Computed values

KSnSb (space group P63mc) by PET-MAD-S 1.6 (machine-learned potential) => ΔHf -0.45 eV atom⁻¹
PbMg5Se4Te2 (space group P3m1) by r2SCAN => V/N 30.6 Å^3/atom
Cs2NaInCl6 (space group Fm-3m) by r2SCAN => bulk modulus 23 GPa
C14H9I (space group Pnma), at a pressure of 1.5 GPa by r2SCAN+D3(BJ) => a-axis lattice constant 22.80 Å, unit cell dimension b 9.173 Å, c 4.657 Å, ρ_calc 2.074 g/cc, mean nearest-neighbour distance 1.174 Å, minimum first-shell coordination distance d_min of H 1.080 Å; vs lab value: C14H9I (Pnma): a = 23.161, b = 9.844, c = 4.833 Å (293 K, diffraction, on the paper's own axes)
Fe2Ni7 (space group P-62m) by PET-OMat-S (machine-learned potential) => modulus of rigidity (Hill average) 66.79 GPa, polycrystalline Young's modulus (Hill) 179.7 GPa, single-crystal elastic constant C11 323.9 GPa, single-crystal elastic constant C12 157.0 GPa, single-crystal elastic constant C13 106.5 GPa, single-crystal elastic constant C33 351.1 GPa
K2RuO2F4 (space group C2/m) by PBEsol (remark: doubtful: two programs disagree under PBEsol) => V/N 14.2 Å^3/atom
MnGa2 (space group P4/mmm) by r2SCAN+SOC => D(E) averaged from about 0.2 eV below to about 0.2 eV above EF 0.395 states/eV per atom, maximum spin magnetic moment on a single atom 2.477 μB, magnitude of the largest atomic orbital magnetic moment 0.002 μB
BaRhRuSn2 (space group P4/nmm) by MS-B86bl (remark: doubtful) => refractive index at a wavelength of 589 nm 2.137